Computed values

PBE+D3 gives rock-salt LaP a volume of 27.1 Å³ per atom. As measured, it has a volume of 27.34 Å³/atom (diffraction).

PBE+D3 gives NaInSe2 (space group R-3m, No. 166) a volume of 23.9 Å³ per atom. In the lab, it shows a volume of 23.79 Å³/atom (diffraction).

DFT-PBE predicts that LaAl2Ge2 (space group P-3m1, No. 164) (uniaxial strain ε = -1% along [0001]) has a volume of 23.0 Å³ per atom. Measurements on unstrained LaAl2Ge2 (P-3m1) find a volume of 22.43 Å³/atom (diffraction).

DFT-PBE predicts that Pt3Cu (space group P-6m2, No. 187) has a volume of 14.9 Å³ per atom.

DFT (LDA) gives CaMg2Bi2 (space group P-3m1) a volume of 28.7 Å³ per atom. In the lab, it shows a volume of 29.57 Å³/atom (173 K, diffraction).

DFT-PBE gives MgTe (space group F-43m, No. 216) a volume of 34.5 Å³ per atom. In experiments on MgTe (P63mc), the volume is 33.00 Å³/atom (diffraction).

DFT-PBE predicts that diamond cubic Sn has a volume of 36.5 Å³ per atom. In the lab, it shows a volume of 34.19 Å³/atom (diffraction).

WC predicts that ZB GaAs (uniaxial strain ε = -0.5% along [110]) has a volume of 23.2 Å³ per atom. Measurements on unstrained GaAs (F-43m) find a volume of 22.59 Å³/atom (diffraction).

PET-OMat-S (machine-learned potential) predicts that ordered Ta0.5Nb0.5C (space group P-6m2, No. 187) has a volume of 13.3 Å³ per atom.

DFT-PBEsol predicts that B2 HfRu has a volume of 16.4 Å³ per atom. In experiments on HfRu (Pm-3m), the volume is 16.77 Å³/atom (diffraction).

DFT-PBE gives BaHgO2 (space group R-3m, No. 166) a volume of 25.4 Å³ per atom. When BaHgO2 (P6322) is measured, the volume is 20.59 Å³/atom (diffraction).

DFT-r2SCAN predicts that fluorite-type PtAl2 (space group Fm-3m) (at 4.5 GPa) has a volume of 16.7 Å³ per atom. When PtAl2 (Fm-3m) at ambient pressure is measured, the volume is 17.20 Å³/atom (diffraction).